Calculated properties

Compound  Space group  Case  experimental value  Theory  Remark  Result
galena (lead monosulfide)  Fm-3m, cubic  -  volume 26.06 Å³/atom (250 K, diffraction)  LDA  -  atomic volume 24.9 Å^3/atom
Cd2GeSiO6  R3  +2.4% uniaxial strain along [0001]  -  PET-OMat-S (machine-learned potential)  -  atomic volume 11.5 Å^3/atom
B1 titanium(IV) carbide  -  P = 9 GPa  -  LDA  -  theoretical band gap 0.00 eV
Ba3SrH6N2Se12  P-6  at 8 GPa  -  r²SCAN  -  volumetric change -17.86 %
zinc-blende cadmium monosulfide  F-43m, cubic  biaxially strained by +0.75% in the (111) plane  unstrained CdS (F-43m): band gap 2.5 eV  WC  -  theoretical lowest direct band-gap energy E_dir 0.919 eV
niobium subnitride (Nb2N)  P-3m1, trigonal  -  -  GGA-PBE  -  density of states N(E) averaged over approximately E_F ± 0.2 eV 0.395 states/eV per atom; mean carrier speed at the Fermi energy 6.068 10⁵ m/s
Pb3Si5  P3m1  -  -  LDA  -  atomic volume 25.0 Å^3/atom
Pb2NbTiO6  P4/mmm, tetragonal  -  -  LDA  -  atomic volume 12.4 Å^3/atom
SrCaCu2Se4  P4/mmm  -  -  GGA-PBE  -  atomic volume 24.4 Å^3/atom
ZrWO5  Pmn21, orthorhombic  biaxially strained by +2.4% in the (010) plane  -  PET-OMAD-S (machine-learned potential)  -  strain energy E_s 16.16 meV atom⁻¹; direction-averaged in-plane stress σ_ip (positive for tension) 6.958 GPa
ordered Sn0.75Ge0.25O2  Pmm2, orthorhombic  -  -  WC  doubtful: it includes the strain energy of another functional's geometry  ΔH_f -1.58 eV/atom
Cu2O  Pn-3m  -3% uniaxial strain along [111]  unstrained Cu2O (Pn-3m): volume 12.96 Å³/atom (diffraction)  PBE+D3  -  atomic volume 13.2 Å^3/atom
TaNbV2O10  Pm, monoclinic  biaxially strained by +1.2% in the (100) plane  -  HSE  -  theoretical band gap 3.06 eV
Pt3PdGeSi3  Pm, monoclinic  -  -  r²SCAN  -  min. Pt–1NN distance 2.409 Å; maximum distance from Pt to its first-shell neighbors 3.018 Å
Ir2PtNiGe4  Pm, monoclinic  -  -  PET-OMat-S (machine-learned potential)  -  VRH shear modulus G 67.37 GPa; E_VRH 176.2 GPa; VRH Poisson's ratio 0.308; aggregate compressional wave velocity V_P 4.440 km/s; transverse sound velocity v_t of the polycrystalline aggregate 2.340 km/s; Θ_D (elastic) 311.3 K
alpha-dilithium oxide  -  -  highest zone-centre phonon 520 cm⁻¹ (antifluorite, powder, Raman spectroscopy)  PET-MAD-S 1.6 (machine-learned potential)  without LO-TO splitting  maximum zone-center phonon frequency (no LO-TO splitting) 563 cm^-1
Al2NP  R-3m, rhombohedral  -  -  PET-OMat-S (machine-learned potential)  -  atomic volume 12.0 Å^3/atom
tungsten(IV) sulfide (WS2)  P63/mmc, hexagonal  biaxially strained by +2.4% in the (0001) plane  unstrained WS2 (2H, P63/mmc): band gap 1.3 eV (indirect)  PBE+D3(BJ)  -  theoretical band gap 0.78 eV
Ge2Sb2Se2Te3  Cm, monoclinic  biaxially strained by +2.4% in the (001) plane  -  GGA-PBEsol  -  strain energy E_s 9.383 meV atom⁻¹; direction-averaged in-plane stress σ_ip (positive for tension) 2.189 GPa
AsAlN2  P3m1, trigonal  in the unit cell of InAlN2  -  r²SCAN  -  density of states N(E) averaged over approximately E_F ± 0.2 eV 0.237 states/eV per atom
TiHfCN  P4/mmm, tetragonal  biaxially strained by -1.6% in the (100) plane  -  r²SCAN  -  atomic volume 10.8 Å^3/atom
Cd3SnS2Te2  P4/mmm, tetragonal  -  -  GGA-PBEsol  -  ΔH_f -0.33 eV/atom
TiGeSe4  P2/m  -  -  rVV10  without LO-TO splitting  maximum zone-center phonon frequency (no LO-TO splitting) 262 cm^-1
HfSiC2  P63mc, hexagonal  -  -  GGA-PBEsol  -  atomic volume 13.0 Å^3/atom
Nb3VCN3  Pmm2  -  -  GGA-PBE  -  density of states N(E) averaged over approximately E_F ± 0.2 eV 0.557 states/eV per atom
BST 50/50 (BaSrTi2O6)  P4mm, tetragonal  biaxially strained by -2% in the (110) plane  -  GGA-PBEsol  -  strain energy E_s 10.04 meV atom⁻¹; direction-averaged in-plane stress σ_ip (positive for tension) -6.640 GPa
Dy2Ni3B6  Cmmm, orthorhombic  -  -  GGA-PBE  -  ΔH_f -0.57 eV/atom
NaBiTe2  P3m1, trigonal  -  -  PET-OMat-S (machine-learned potential)  -  atomic volume 42.0 Å^3/atom
ordered In0.75Ga0.25N  P3m1, trigonal  biaxially strained by +1.2% in the (10-10) plane  -  vdW-DF-cx  -  atomic volume 15.1 Å^3/atom
SbGaSe2Te  Cm  -1.5% biaxial strain in the (100) plane  -  PBE+D3(BJ)  -  lattice parameter a 19.21 Å; unit cell dimension b 3.874 Å; cell length c 6.810 Å; density 6.289 g cm⁻³; ⟨d_NN⟩ 2.735 Å; min. Se–1NN distance 2.570 Å
nickel tantalate (NiTa2O6)  P-1, triclinic  biaxially strained by +2% in the (001) plane  unstrained NiTa2O6 (P42/mnm): ordered moment 1.6 μB (for Ni, 1.5 K, neutron powder diffraction)  PBEsol0  -  maximum local spin moment 1.690 μ_B
B33 CuZr  -  -  -  MACE-MPA-0 (machine-learned potential)  -  ΔH_f -0.14 eV/atom